Simulation summary

With EAM (force field), we obtain for Co3PdPt3 (space group R3, no. 146) (remark: without LO-TO splitting) a highest phonon wavenumber at q = 0 (without LO–TO splitting) of 236 cm⁻¹.
With GGA-PBE, we obtain for titanium orthosilicate (TiSiO4) (space group P-6m2, no. 187) (+3% axial strain in the [1-100] direction) (remark: without LO-TO splitting) a highest phonon wavenumber at q = 0 (without LO–TO splitting) of 1153 cm⁻¹.
Calculations on cubic indium nitride ((111) plane strained biaxially by +3%) with GGA-PBEsol (remark: without LO-TO splitting) yield a highest phonon wavenumber at q = 0 (without LO–TO splitting) of 434 cm⁻¹. In the lab, InN (F-43m) shows a highest zone-centre phonon of 457 cm⁻¹ (film, Raman scattering).
Calculations on a freestanding sheet of InSbSe3 with PET-OMat-S+D3(BJ) (machine-learned potential) (remark: without LO-TO splitting) yield a highest phonon wavenumber at q = 0 (without LO–TO splitting) of 208 cm⁻¹.
With PET-OMAD-S (machine-learned potential), we obtain for a freestanding sheet of GeSe4Sn (ε_biax = +2.4% in plane) (remark: without LO-TO splitting) a highest phonon wavenumber at q = 0 (without LO–TO splitting) of 263 cm⁻¹.
Calculations on rock-salt magnesium sulfide (space group Fm-3m, no. 225) with GGA-PBEsol (remark: without LO-TO splitting) yield a highest phonon wavenumber at q = 0 (without LO–TO splitting) of 245 cm⁻¹. Experimentally, it has a highest zone-centre phonon of 240 cm⁻¹ (infrared spectroscopy).
With PET-OMat-S+D3(BJ) (machine-learned potential), we obtain for Sr2CaGa3Ge3H3 (space group R3) (remark: without LO-TO splitting) a highest phonon wavenumber at q = 0 (without LO–TO splitting) of 1171 cm⁻¹.
With GFN1-xTB (tight binding), we obtain for C3Ge5 (space group P-43m, no. 215) (remark: without LO-TO splitting) a highest phonon wavenumber at q = 0 (without LO–TO splitting) of 513 cm⁻¹.